Bi2FeAlO6 in R3 / LAK (remark: not the ground state) / net moment 0.50 μB/atom
tetragonal Co6TaTi in P4/mmm, No. 123, +1.12% shear strain between [110] and [001] / EAM (force field) / energy relative to the unstrained cell 0.484 meV/atom / shear stress 1.110 GPa
orthorhombic NbTa3O10 in Pmm2, No. 25 / r²SCAN / volume 12.5 Å³/atom
rhombohedral Ta2LiNaO6 in R3, No. 146 / optB88-vdW / hole mass (harmonic mean over directions) 2.634 m_e
GaSe, 2D sheet, +1.6% biaxial strain in its plane / GGA-PBE / lowest optical phonon at the zone centre (negative if imaginary) 91.52 cm⁻¹
rhombohedral GaIn3O6 in R3, No. 146, +1.5% biaxial strain in the (0001) plane, other dimensions held / GGA-PBEsol / mean distance to the nearest neighbour 2.070 Å / shortest distance from O to its first shell of neighbours 1.995 Å / longest distance from O to its first shell of neighbours 2.297 Å
21R-SiC, +0.5% biaxial strain in the (11-20) plane / GFN1-xTB (tight binding) / volume 11.4 Å³/atom; vs experiment: unstrained SiC (P3m1): volume 10.33 Å³/atom (diffraction)
CuIn in Pm-3m / LDA (remark: doubtful: it includes the strain energy of another functional's geometry) / energy relative to the P4/mmm structure 9.43 meV/atom
SnGeO4 in I41md / HSE06@PBE / calculated band gap 2.45 eV
tetragonal CrMg3O4F in I4/mcm, No. 140 / PBE+U / energy of formation -2.50 eV/atom
hexagonal Y3CF5 in P-62m, No. 189, at 2 GPa / HSE06@PBE / calculated band gap 2.09 eV
orthorhombic AgLa2Ge3Si3 in Amm2, No. 38 / SevenNet-0 (machine-learned potential) / energy of formation -0.34 eV/atom
HfTi3O8 in C2/m / GGA-PBE / calculated band gap 1.95 eV
orthorhombic VCrO4 in Cmmm, No. 65, started as P2/m / rSCAN / density of states within about 0.2 eV of the Fermi level 0.334 states/eV per atom / spin polarisation near the Fermi level 100 % / largest spin moment on one atom 2.494 μB; vs experiment: VCrO4 (Cmcm): ordered moment 2.1 μB (for Cr, 4.2 K)
trigonal CuAl2 in P-3m1, No. 164, +4.5% biaxial strain in the (11-20) plane / GGA-PBE / volume 15.6 Å³/atom; vs experiment: unstrained CuAl2 (I4/mcm): volume 14.96 Å³/atom (diffraction)
orthorhombic Ta2LiAgO6 in Cmmm, No. 65, at 3 GPa / RPBE / hole mass (harmonic mean over directions) 0.895 m_e
WMoO6, sheet, +0.8% biaxial strain in its plane / HSE06@PBE (remark: doubtful) / electron affinity 6.32 eV
ZrTa7Si8 in Pmmm / PET-MAD-S 1.6 (machine-learned potential) / volume 16.0 Å³/atom
trigonal AlGaScN3 in P3m1, No. 156 / r²SCAN / calculated band gap 1.78 eV
ScNb2AsS4 in P-3m1 / LAK (remark: doubtful) / density of states within about 0.2 eV of the Fermi level 0.210 states/eV per atom
monoclinic Hg6Si2O7 in C2/m, No. 12, +1.6% uniaxial strain along [100] / LDA / calculated smallest direct gap 1.317 eV
Sn3ZrS8, 2D sheet, +1.5% uniaxial strain in its plane, at right angles to a shortest lattice vector, other dimensions held / PBE0@PBE / calculated band gap 2.26 eV
tetragonal HfGeO4 in I41md, No. 109 / GGA-PBE / hole mass (harmonic mean over directions) 1.807 m_e
monoclinic Sn2Cu3Ag2Pd in Pm, No. 6 / GGA-PBE / lattice constant a 4.994 Å / lattice constant b 4.555 Å / lattice constant c 5.826 Å / density 9.400 g/cm³ / mean distance to the nearest neighbour 2.757 Å / β of the conventional cell 90.62 °